Pd7Al3 [C2/m]; SCAN+rVV10 (remark: doubtful: it includes the strain energy of another functional's geometry); formation energy -0.84 eV/atom
tetragonal GaAl4N2As3 [I-4m2, #119], at 12 GPa; hybrid DFT (HSE06); calculated smallest direct gap 0.165 eV
trigonal Rh2Pt7 [P-31m, #162]; SevenNet-0 (machine-learned potential); volume 15.4 Å³/atom
rhombohedral B7N5P2 [R3m, #160], -1.5% biaxial strain in the (11-20) plane; SevenNet-0 (machine-learned potential); volume 7.4 Å³/atom
trigonal TlHgSbBr6 [P312, #149]; DFT-LDA; calculated band gap 1.82 eV
tetragonal Ru2PtAl3 [P4/mmm, #123]; DFT (r2SCAN); bulk modulus 218 GPa
Sn3Ge2Si3 [P3m1]; GFN1-xTB (tight binding); elastic constant C44 16.75 GPa; Poisson's ratio (Hill average) 0.362; Vickers hardness (empirical estimate) 2.738 GPa; longitudinal speed of sound in a polycrystal 4.258 km/s; transverse speed of sound in a polycrystal 1.981 km/s; elastic Debye temperature 223.3 K
hexagonal iron(II) oxide [P6_3/mmc, #194]; DFT (r2SCAN); density of states within about 0.2 eV of the Fermi level 0.439 states/eV per atom; mean Fermi velocity 2.787 10⁵ m/s; spin polarisation near the Fermi level -94.47 %; largest spin moment on one atom 3.468 μB [lab value: FeO (Fm-3m): ordered moment = 4.03 μB (for Fe, for the composition Fe₀.₉₉O, at 8 K, by neutron diffraction, on a powder)]
tetragonal indium bismuthide [P4_2/mnm, #136]; DFT (r2SCAN); density 6.603 g/cm³; mean distance to the nearest neighbour 2.913 Å; lattice constant a 8.244 Å; lattice constant c 4.793 Å; mean distance from the Bi site to its 4 nearest neighbours 2.932 Å
cubic MgIn7 [Fm-3m, #225]; AM05; calculated band gap 0.00 eV
monoclinic HfZrSeO5 [Pm, #6]; HSE06+D3(BJ); calculated band gap 1.97 eV
NbMo3CN3 [P3m1], +2.4% biaxial strain in the (0001) plane; MN12-L; density of states within about 0.2 eV of the Fermi level 0.319 states/eV per atom
orthorhombic CdZr3N [Cmcm, #63]; MACE-MPA-0 (machine-learned potential); formation energy -0.82 eV/atom
triclinic BaSc2Se4O12 [P-1, #2]; MACE-MPA-0 (machine-learned potential) (remark: without LO-TO splitting); highest zone-center phonon 824 cm-1
trigonal TaNb3Ni8 [P3m1, #156], -0.5% biaxial strain in the (10-10) plane; DFT (PBEsol); volume 12.4 Å³/atom
tetragonal ZnCd2HgS4 [I-42m, #121]; DFT (PBEsol); formation energy -0.55 eV/atom